* SnSeO (#144): PBEsol hole mass (harmonic mean over directions) 1.352 m_e
* Na3PSe4 (Pmn21): AM05 volume 30.3 Å³ per atom
* ZrAuSn (#62): PET-OMAD-S (machine-learned potential) volume 20.1 Å³ per atom
* TiNb₂WSe₈ (#25): BEEF-vdW (remark: doubtful) net moment 0.09 μB per atom
* Hf₂BiAs (#166): HSE06 energy of formation -0.64 eV per atom
* Pt₂Ni₃IrAl₆ (#38): PET-OMat-S (machine-learned potential) shear modulus (Hill average) 47.76 GPa, Young's modulus (Hill average) 131.4 GPa, Poisson's ratio (Hill average) 0.376, longitudinal speed of sound in a polycrystal 4.993 km/s, transverse speed of sound in a polycrystal 2.228 km/s, elastic Debye temperature 316.4 K
* CrPt3 (I4/mmm), spins alternating (001) planes: PBEsol volume 14.4 Å³ per atom [measured: CrPt3 (Pm-3m): volume 14.52 Å³/atom (diffraction)]
* CsRbNiH4 (I-4m2), on the lattice of CsRbPdH4: HSE06 mean distance to the nearest neighbour 1.995 Å, mean distance from the Ni site to its 4 nearest neighbours 1.542 Å
* Mg2TiAl (P4/mmm): PBEsol+SOC density of states within about 0.2 eV of the Fermi level 0.588 states/eV per atom, mean Fermi velocity 3.717 10⁵ m/s
* LaAgPb (#186): PBEsol bulk modulus 66 GPa
* MnFeCu₂Te₄ (#111): HSE06 computed band gap 0.00 eV
* Nb₂C (#164): LAK density of states within about 0.2 eV of the Fermi level 0.282 states/eV per atom, mean Fermi velocity 3.764 10⁵ m/s
* Na3PuO4 (Fmmm), +2.4% biaxial strain in the (001) plane: PBEsol volume 13.5 Å³ per atom [measured: unstrained Na3PuO4 (Fmmm): volume 13.32 Å³/atom (298 K, diffraction)]
* HfPt₂Se₆ (#12): mTASK mean electron mass 0.73 electron masses
* KUCuTe₃ (#63): MACE-MPA-0 (machine-learned potential) shear modulus (Hill average) 8.46 GPa, Young's modulus (Hill average) 22.48 GPa, Poisson's ratio (Hill average) 0.328, longitudinal speed of sound in a polycrystal 2.327 km/s, transverse speed of sound in a polycrystal 1.177 km/s, elastic Debye temperature 122.8 K
* AgNCO (#6): HSE06 onset of strong absorption (10 per μm) 3.663 eV, reflectance at 589 nm 15.34 %, refractive index at 589 nm 2.287, extinction coefficient at 589 nm 0.000, refractive index at 193 nm 2.254, extinction coefficient at 193 nm 1.349
* VCuO₂ (#194): r2SCAN+SOC density of states within about 0.2 eV of the Fermi level 0.413 states/eV per atom, largest spin moment on one atom 1.643 μB, largest orbital moment on one atom, in size 0.022 μB
* Zn₃SSeTe (#44): r2SCAN mean electron mass 0.14 electron masses
* Ca₂Si₃O₈ (#12), -0.5% biaxial strain in the (001) plane: B3PW91 computed band gap 6.66 eV
* V2ReS3Se3 (Cm), on the lattice of Mo2ReS3Se3: PBEsol+DMFT largest lasting moment of a d shell in the paramagnet 0.407 μB, largest instantaneous moment of a d shell 1.827 μB, mass enhancement of the quasiparticles 1.433
* AlGa₄Sb₃As₂ (#160): PBEsol computed band gap 0.00 eV
* SrSn₂NiF₈ (#10): HSE06 largest spin moment on one atom 1.790 μB
* CaZn₂O₃ (#71): LDA hole mass (harmonic mean over directions) 1.101 m_e
* Lu3YO6 (R-3): mBJ computed smallest direct gap 6.005 eV